DFT results

* ordered Hf0.5Zr0.5N (Pm, monoclinic), neutral missing hafnium atom (site 1 of 3), 24 atoms/cell: GGA-PBEsol N(E) within ~0.4 eV of EF 0.259 states/eV per atom
* EuSrO2 (P4/mmm), (110) surface, 10.3 Å film: r²SCAN magnetization M 1.75 Bohr magnetons per atom
* CuPt-ordered GaP0.5As0.5: GGA-PBE a 3.977 Å, cell parameter along the c axis 19.76 Å, density 4.516 g/cc, mean nearest-neighbour distance 2.407 Å, smallest interatomic separation 2.358 Å
* PdNi2CoGe2Si2 (Pm, monoclinic): GGA-PBEsol N(E) within ~0.4 eV of EF 0.346 states/eV per atom
* Ga4CdAs4Se (Cm, monoclinic), germanium atom occupying a gallium lattice site (site 2 of 4), substitution level 1/12: GGA-PBE (remark: doubtful) energy of substitution 0.89 eV
* lithium silver gold fluoride Li3AgAuF5 (Imm2, orthorhombic): GGA-PBEsol cell volume per atom 10.3 A^3/atom
* ordered LiTa0.5Nb0.5O3 (R-3, rhombohedral): HSE06@PBE calculated min. direct gap 4.934 eV
* intermetallic NaSn2 (C2/m, monoclinic): LDA (remark: doubtful: it includes the strain energy of another functional's geometry) heat of formation -0.15 eV atom⁻¹ [measured: formation enthalpy = -62.75 kJ/mol (298 K, acid solution calorimetry)]
* gallium(II) sulfide (GaS) (R-3m, rhombohedral): HSE06@PBE calculated bandgap 2.24 eV [measured: GaS (3-layer polytype, R-3m): band gap = 2.55 eV (film, room-temperature photoluminescence)]
* Sr2HfRuO6 (I4/m), F substituting for O (6-fold site), 16.7% F: BLYP (remark: doubtful) N(E) within ~0.4 eV of EF 0.283 states/eV per atom, spin polarisation near the Fermi level -64.39 %
* Ag2NiSn (P4/nmm): GGA-PBEsol cell volume per atom 16.1 A^3/atom
* Ga4TeSe3 (P2/m): PET-OMAD-S+D3(BJ) (machine-learned potential) cell volume per atom 24.2 A^3/atom
* Ga3Al3PSb5 (P3m1), Zn substituting for Al (site 2 of 3), 1 in 9: optB88-vdW (remark: doubtful: it includes the strain energy of another functional's geometry) energy of substitution 0.80 eV
* germanium (Ge), (001) face, H-terminated 10.0 Å slab: GGA-PBEsol surface energy referenced to the bulk and molecular H2 0.601 J/m^2
* Mn2As (P4/nmm), (100) surface, 7.1 Å film: PET-OMat-S (machine-learned potential) surface energy γ 1.26 J/m^2
* ordered LiBr0.75Cl0.25 (Pm-3m, cubic): GGA-PBEsol density 3.315 g/cc, mean nearest-neighbour distance 2.667 Å, a 5.334 Å, avg. distance from Cl to its 6 NNs 2.667 Å, avg. distance from Br to its 6 NNs 2.667 Å
* ordered Sr0.5Ca0.5F2 (R-3m, rhombohedral), (11-20) face, 5.9-Å-thick slab: GGA-PBEsol mean nearest-neighbour distance 2.322 Å, film thickness measured between the outermost atomic centers 4.018 Å, smallest interatomic separation 2.245 Å
* lanthanum yttrium oxide La5YO9 (R3, rhombohedral), phosphorus atom occupying an oxygen lattice site (site 2 of 5), substitution level 1/18: GGA-PBE calculated largest eigenvalue gap in the neighborhood of the Fermi level 2.459 eV, calculated ε(lowest unoccupied) − ε(highest occupied) 0.000 eV
* ordered In0.5Ga0.5Se0.5Te0.5, sheet: PBE+D3(BJ) (remark: doubtful) IP 4.84 eV
* Mg2SnSiN4 (I-4), (100) surface, 9.5 Å film: GGA-PBE surface energy γ 2.76 J/m^2
* indium gallium phosphide In2GaP3 (P3m1, trigonal), (11-20) face, 4.1-Å-thick slab: r²SCAN IP 5.71 eV
* titanium tin selenide TiSn2Se6 (R-3, rhombohedral), sheet, 1-layer slab: PBE+D3(BJ) N(E) within ~0.2 eV of EF 0.324 states/eV per atom
* ordered GeS0.5Te0.5 (Cm, monoclinic), biaxial ε∥ = -2% in (100) ({0001} in hexagonal indices): r²SCAN calculated largest eigenvalue gap in the neighborhood of the Fermi level 0.456 eV, calculated ε(lowest unoccupied) − ε(highest occupied) 0.456 eV
* intermetallic MgTiAgTl, (110) film, approx. thickness 10 Å, In instead of the outermost Tl: GGA-PBE spin polarisation near the Fermi level 23.86 %, maximum atom-resolved spin moment 0.844 μB